First-principles data

crystal & symmetry & case & theory & remark & highest phonon wavenumber at q = 0 (without LO–TO splitting) [1/cm] & observed \\
\hline
sulvanite-type copper niobium sulfide & - & uniaxial [001] strain of +2% & MACE-MPA-0 (machine-learned potential) & without LO-TO splitting & 408 & unstrained Cu3NbS4 (P-43m): highest zone-centre phonon 440 cm⁻¹ (infrared reflectivity) \\
TaSe2 (tantalum diselenide) & - & two-dimensional crystal, +2% in-plane uniaxial strain perpendicular to the shortest lattice vector & PBEsol & without LO-TO splitting & 256 & - \\
Sn3N4 (tin nitride) & P31c & - & PBEsol & without LO-TO splitting & 753 & - \\
ordered InP0.5As0.5 & P-4m2 & at p = 0.5 GPa & PBEsol & without LO-TO splitting & 302 & - \\
SrHF (strontium hydride fluoride) & F-43m & under biaxial strain of +0.75% in the (001) plane & PBEsol & without LO-TO splitting & 828 & - \\
MoNbCN & R3m & - & SevenNet-l3i5 (machine-learned potential) & without LO-TO splitting & 645 & - \\
cubic lithium sulfide & - & under biaxial strain of -1% in the (001) plane & AM05 & without LO-TO splitting & 388 & unstrained Li2S (Fm-3m): highest zone-centre phonon 373 cm⁻¹ (powder, Raman spectroscopy) \\
ordered Ca0.5Sr0.5O2 & I422 & - & MACE-MPA-0 (machine-learned potential) & without LO-TO splitting & 807 & - \\
YAl2N3 & P3m1 & - & PBEsol & without LO-TO splitting & 773 & - \\
RbMg2AsS & I-4m2 & - & PET-MAD-S 1.6 (machine-learned potential) & without LO-TO splitting & 404 & - \\
L12 scandium trialuminide & Pm-3m & under biaxial strain of -1.5% in the (001) plane & PET-OMat-S (machine-learned potential) & without LO-TO splitting & 347 & - \\
MoGeO4 & I-4m2 & - & PET-OMAD-S (machine-learned potential) & without LO-TO splitting & 698 & - \\
TaP & P-6m2 & on the lattice of MoP & PET-OMat-S (machine-learned potential) & without LO-TO splitting & 421 & unstrained TaP (non-centrosymmetric body-centred tetragonal (NbAs type), I41md): highest zone-centre phonon 410.9 cm⁻¹ (single crystal, 300 K, polarized micro-Raman) \\
KNaGeF6 & F-43m & -1.5% biaxial strain in (001), no Poisson relaxation & PBE & without LO-TO splitting & 615 & - \\
Ti2N2ClBr & Pmm2 & - & PET-OMat-S+D3(BJ) (machine-learned potential) & without LO-TO splitting & 633 & - \\
ordered Mg0.5Zn0.5Se & P3m1 & - & PBE & without LO-TO splitting & 281 & - \\
hexagonal graphite (carbon) & - & - & optB88-vdW & without LO-TO splitting & 1584 & highest zone-centre phonon 1588 cm⁻¹ (hexagonal graphite, 298 K, E1u mode, infrared-active, infrared reflectance) \\
ordered Si0.5Ge0.5 & P-6m2 & under biaxial strain of -0.5% in the (10-10) plane & r2SCAN & without LO-TO splitting & 477 & Si0.5Ge0.5 (diamond-type random alloy, Fd-3m): highest zone-centre phonon 490 cm⁻¹ (film, 300 K, Raman scattering) \\
rock-salt indium nitride & - & - & PBEsol & without LO-TO splitting & 278 & InN (F-43m): highest zone-centre phonon 457 cm⁻¹ (film, Raman scattering) \\
Na2MoO4 & Fd-3m & - & PBEsol & without LO-TO splitting & 896 & highest zone-centre phonon 888 cm⁻¹ (cubic spinel, powder, 300 K, Raman spectroscopy) \\
ordered Sn0.5Ge0.25Si0.25 & Pmm2 & - & PBEsol & without LO-TO splitting & 341 & - \\
wurtzite gallium nitride & P63mc & - & PBE & without LO-TO splitting & 654 & highest zone-centre phonon 692 cm⁻¹ (300 K, inelastic x-ray scattering) \\
RuNiCu4Al6 & P2/m & - & SevenNet-0 (machine-learned potential) & without LO-TO splitting & 431 & - \\
PtPdSi2 & Pmn21 & - & MACE-MPA-0 (machine-learned potential) & without LO-TO splitting & 349 & - \\